{"compound": "CaPd2Sn", "space_group": "R-3m", "method": "GGA-PBEsol", "volume [A^3/atom]": 20.4}
{"compound": "P2ScY2Zr", "space_group": "Immm", "method": "GGA-PBEsol", "volume [A^3/atom]": 20.1}
{"compound": "MgO3Zn2", "space_group": "I-4m2", "system": "P = 5 GPa", "method": "rSCAN", "volume [A^3/atom]": 11.4}
{"compound": "InV3", "space_group": "Pm-3n", "method": "GGA-PBEsol", "volume [A^3/atom]": 14.7}
{"compound": "MgCdZn2Te4", "space_group": "Amm2", "method": "LDA", "volume [A^3/atom]": 30.3}
{"compound": "YZr2", "space_group": "R-3m", "method": "MACE-MPA-0 (machine-learned potential)", "volume [A^3/atom]": 25.7}
{"compound": "CdPb2S3", "space_group": "Immm", "method": "SevenNet-l3i5 (machine-learned potential)", "volume [A^3/atom]": 24.9}
{"compound": "Pb3Si2Sn3", "space_group": "P3m1", "system": "ε_biax = +0.5% in the (0001) plane", "method": "HSE", "volume [A^3/atom]": 33.3}
{"compound": "Al2NP", "space_group": "R3m", "system": "at 10 GPa", "method": "vdW-DF2", "volume [A^3/atom]": 14.6}
{"compound": "AgAl2AsSe2", "space_group": "I-4m2", "method": "HSE", "volume [A^3/atom]": 24.2}
{"compound": "As4S8Si", "space_group": "F-43m", "system": "P = 2 GPa", "method": "GGA-PBEsol", "volume [A^3/atom]": 20.6}
{"compound": "GaSe2", "space_group": "P-1", "method": "LDA", "volume [A^3/atom]": 24.4}
{"compound": "fcc Cu", "system": "-1% axial strain in the [001] direction", "method": "AM05", "volume [A^3/atom]": 11.3, "experiment": "unstrained Cu (Fm-3m): volume 11.81 Å³/atom (diffraction)"}
{"compound": "BCu2Se4Tl", "space_group": "I-4", "method": "WC", "volume [A^3/atom]": 20.7}
{"compound": "Al3Sn", "space_group": "Pm-3m", "method": "PBEsol+D3(BJ)", "volume [A^3/atom]": 18.2}
{"compound": "Ta3Ru4Cu", "space_group": "Pmmm", "system": "+4.5% uniaxial strain along [001]", "method": "HISS+SOC", "volume [A^3/atom]": 15.2}
{"compound": "Hf2NbC3", "space_group": "P-3m1", "method": "MACE-MPA-0 (machine-learned potential)", "volume [A^3/atom]": 12.1}
{"compound": "WO2", "space_group": "R3m", "method": "SevenNet-0+D3(BJ) (machine-learned potential)", "volume [A^3/atom]": 14.0, "experiment": "WO2 (P21/c): volume 11.09 Å³/atom (diffraction)"}
{"compound": "As2Ga4InSb3", "space_group": "Imm2", "system": "ε_biax = +1% in the (001) plane", "method": "LDA", "volume [A^3/atom]": 26.9}
{"compound": "AlBGa3Sb5", "space_group": "Imm2", "method": "PET-MAD-S 1.6 (machine-learned potential)", "volume [A^3/atom]": 26.6}
{"compound": "AlGa3InSb5", "space_group": "R3m", "system": "ε_biax = +2% in the (0001) plane", "method": "PET-OMat-S (machine-learned potential)", "volume [A^3/atom]": 32.3}
{"compound": "GaMn2W", "space_group": "P4/mmm", "method": "r²SCAN", "remark": "doubtful", "volume [A^3/atom]": 14.3}
{"compound": "rock-salt HgS", "method": "HSE", "volume [A^3/atom]": 20.9, "experiment": "HgS (F-43m): volume 25.05 Å³/atom (diffraction)"}
{"compound": "LaPdMnGe2", "space_group": "I-4m2", "system": "at 20 GPa", "method": "BEEF-vdW", "volume [A^3/atom]": 17.0}